DFT results

HSE06 predicts that the potassium copper carbide KCuC2 (P4/mmm) has a calculated smallest direct gap of 3.176 eV.
Experiment gives Zn0.75Cd0.25S (alloy, P63mc) a band gap of 3.2 eV (film, optical absorption). r²SCAN predicts that ordered Zn0.75Cd0.25S (P-43m) has a calculated smallest direct gap of 2.297 eV.